Simulation summary

| crystal | symmetry | case | functional | calculated electronic band gap [eV] | observed |
|---|---|---|---|---|---|
| A15 Mo3Sn | Pm-3n | - | HSE12 | 0.00 | - |
| Ba₄STe₃ | Pm-3m, No. 221 | - | optB86b-vdW | 1.65 | - |
| Cd₂PbSTe₂ | P3m1, No. 156 | - | PBEsol+SOC | 0.43 | - |
| HfTiPtS6 | P3m1 | - | rVV10 | 0.20 | - |
| orthorhombic Cu₂GeSe₃ | - | +1% biaxial strain in the (010) plane, other dimensions held | DFT-PBEsol | 0.00 | unstrained Cu2GeSe3 (Imm2): band gap 0.8 eV |
| Cs₂F₆InTl | Fm-3m, No. 225 | - | DFT-HSE06 | 5.44 | - |
| F₆MnTi | R-3, No. 148 | - | WC | 1.32 | - |
| GeSi₃ | R-3, No. 148 | +0.5% biaxial strain in the (0001) plane | MS-B86bl | 0.00 | - |
| BeZn3Te4 | I-42m | +2% biaxial strain in the (001) plane, other dimensions held | DFT-HSE06 | 2.49 | - |
| CaCdCu₄ | F-43m, No. 216 | - | DFT-HSE06 | 0.00 | - |
| TiZrSSe3 | P3m1 | - | DFT (LDA) | 0.00 | - |
| AlMo₂Ru₃ | P4/mmm, No. 123 | - | HSE12s+SOC | 0.00 | - |
| GaNaO₂ | R-3m, No. 166 | +3% biaxial strain in the (0001) plane, other dimensions held | DFT (LDA) | 2.90 | - |
| Ga₄InSb₅ | I-4m2, No. 119 | - | evGW@r2SCAN | 0.78 | - |
| LaReSi₂ | Cmcm, No. 63 | on the lattice of LaMnSi2 | DFT-HSE06 | 0.00 | - |
| Cd₂Y | Fd-3m, No. 227 | - | DFT-PBEsol | 0.00 | - |
| Al₂O₄Sr | Pnma, No. 62 | - | DFT-r2SCAN | 5.18 | Al2O4Sr (P21): band gap 6.5 eV |
| GaP₄Sc₃ | Pm, No. 6 | - | DFT-PBEsol | 0.00 | - |
| GeSi₂W₆ | P-62m, No. 189 | - | HSEsol | 0.00 | - |
| KTlS | P3m1 | - | mBJ | 2.65 | - |
| AlS | Pnnm, No. 58 | - | DFT-PBEsol | 1.76 | - |
| AgTa | P4/mmm, No. 123 | - | r2SCAN+SOC | 0.00 | - |
| S₂Se₄Sn₂Zr | P3m1, No. 156 | - | HSE06+D3(BJ) | 1.10 | - |
| GaMoTa₂ | P4/mmm, No. 123 | - | WC | 0.00 | - |
| Al₂InN₇Sc₄ | R3m, No. 160 | - | PBEsol0 | 2.52 | - |
| AuBO₂ | Cc, No. 9 | - | M11 | 7.71 | - |
| GaHRbSb | P3m1, No. 156 | - | PBEsol+SOC | 0.41 | - |
| ZnHOF | R3m | started as Cm | DFT-HSE06 | 5.15 | ZnHOF (Pna21): optical gap 3.25 eV (298 K, indirect transition assumed, UV-Vis Tauc plot) |
| Zr2Ti2CoIrSi4 | C222 | - | HSE12s | 0.00 | - |
| AgIrMg₄Sn₂ | P-6m2, No. 187 | - | DFT-PBEsol | 0.00 | - |
| AsCdSb | P3m1, No. 156 | - | DFT-PBEsol | 0.00 | - |
| CSe₂Ta₂ | R-3m, No. 166 | - | HSE06+D3(BJ) | 0.00 | - |